First-principles data

Q: What does r²SCAN give for tetragonal Al₁₇Li₁₇As₄Se₈S₂₀ [P4̄2m]?
A: The V/N is 21 Å³ per atom.

Q: What does r²SCAN give for Mn6Sn2C [Fm-3m]?
A: The V/N is 15 Å³ per atom.

Task: estimate the r²SCAN+U result for Cr2Ti2O7 [P21/c].
Answer: V/N 10 Å³ per atom

Task: estimate the r²SCAN result for monoclinic AuPt₅Ni₂₆Ge₂₉Si₂B [Pm].
Answer: V/N 14 Å³ per atom

Task: estimate the r²SCAN result for KBa3Sn2TaO10 [I4mm].
Answer: V/N 15 Å³ per atom

Task: estimate the r²SCAN result for orthorhombic Ni₂Re [Immm].
Answer: V/N 12 Å³ per atom

Q: What does r²SCAN give for Mn5Ge [Cmmm]?
A: The V/N is 14 Å³ per atom.

Q: What does r²SCAN give for CsCl-type IrLu?
A: The V/N is 19 Å³ per atom.
In experiments on it, the volume is 18.50 Å³/atom (diffraction).

Task: estimate the r²SCAN result for Mg2In2Sn2O9 [P-3c1].
Answer: V/N 12 Å³ per atom

Q: What does r²SCAN give for cubic Er₂Sn₂O₇ (erbium stannate) [Fd3̄m]?
A: The V/N is 13 Å³ per atom.

Task: estimate the r²SCAN+rVV10 result for monoclinic Bi₆Sr₄Se₁₃ [P2₁/m].
Answer: V/N 29 Å³ per atom
When Bi6Sr4Se13 (P21/m) is measured, the volume is 28.90 Å³/atom (293 K, diffraction).

Task: estimate the r²SCAN result for ZnTiV2N2 [P63/mmc].
Answer: V/N 11 Å³ per atom

Task: estimate the r²SCAN0 result for rhombohedral MnAc₃LiO₆ [R3̄c].
Answer: V/N 14 Å³ per atom

Q: What does r²SCAN give for tetragonal PbPt₂Y₂Sm₃ [P4̄2m]?
A: The V/N is 27 Å³ per atom.

Q: What does r²SCAN give for In4Al2O9 [Cmcm]?
A: The V/N is 12 Å³ per atom.

Q: What does r²SCAN give for trigonal Cu₂C₃Se₂ [P3̄m1]?
A: The V/N is 17 Å³ per atom.

Q: What does r²SCAN give for monoclinic In₃SeS₄ [Cm]?
A: The V/N is 26 Å³ per atom.

Task: estimate the r²SCAN result for Li2Ca2ZnGeAs4 [C2/m].
Answer: V/N 21 Å³ per atom

Q: What does r²SCAN give for YAl2C2 [P63/mmc]?
A: The V/N is 14 Å³ per atom.

Q: What does r²SCAN+rVV10 give for rhombohedral In₁₁Ni₉RbCs [R3m]?
A: The V/N is 21 Å³ per atom.

Q: What does r²SCAN+rVV10 give for cubic PaFrO₃ [Pm3̄m]?
A: The V/N is 18 Å³ per atom.

Task: estimate the r²SCAN+rVV10 result for cubic BiNa₃Te₃ [P2₁3].
Answer: V/N 30 Å³ per atom

Task: estimate the r²SCAN result for orthorhombic In₆Sc₉NaK₂Se₁₈ [Cmcm].
Answer: V/N 25 Å³ per atom

Task: estimate the r²SCAN+rVV10 result for rhombohedral Bi₂AgTe₄ [R3̄m].
Answer: V/N 31 Å³ per atom

Task: estimate the r²SCAN result for cubic V₃Ta₃C [Fd3̄m].
Answer: V/N 14 Å³ per atom

Q: What does GGA-PBEsol give for TaFe2Cu3 [P6/mmm]?
A: The V/N is 13 Å³ per atom.

Q: What does r²SCAN+D4 give for rhombohedral Nb₈TaC₃P₅SBr [R3m]?
A: The V/N is 15 Å³ per atom.

Task: estimate the rev-vdW-DF2 result for Nb2Au [P4/nmm].
Answer: V/N 18 Å³ per atom

Q: What does r²SCAN+U give for La7BiNi8O16(O2)8 [P1]?
A: The V/N is 13 Å³ per atom.

Task: estimate the r²SCAN result for orthorhombic Zn₃CdO₄ [Pmn2₁].
Answer: V/N 13 Å³ per atom

Q: What does r²SCAN give for monoclinic PtCuS₂ [P2/m]?
A: The V/N is 18 Å³ per atom.

Q: What does r²SCAN give for rhombohedral LiZnVO₄ (lithium zinc vanadate) [R3]?
A: The V/N is 13 Å³ per atom.